Simulation summary

corundum-type In2O3 (space group R-3c); WC; volume: 13.0 Å³ per atom [measured: volume = 12.61 Å³/atom (diffraction)]